First-principles data

Q: What does HSE06@PBE give for a two-dimensional (2D) nanosheet of GaSb3Se4Te2 (-0.5% biaxial strain in its plane) (remark: doubtful: the k-points may have missed a band edge, or a crossing of bands)?
A: The IP is 5.41 eV.

Q: What does PBE give for ordered Hf0.25Ti0.25Zr0.5S2 [No. 21] (-1.5% biaxial strain in the (100) plane)?
A: The unit cell dimension a is 7.181 angstrom, the lattice parameter b is 10.94 angstrom, the length of lattice vector c is 6.987 angstrom, the ρ is 4.025 g/cc, the ⟨d_NN⟩ is 2.472 angstrom and the minimum first-shell distance around Hf is 2.509 angstrom.

Q: What does LDA give for CoIr [No. 194] (remark: not the ground state)?
A: The net magnetization is 0.73 μ_B/atom.

Task: estimate the PBE result for MgO3Zn2 [No. 156].
Answer: computed band gap 1.24 eV
Measurements on MgO3Zn2 (alloy, P63mc) find a band gap of 3.99 eV (film, optical transmission).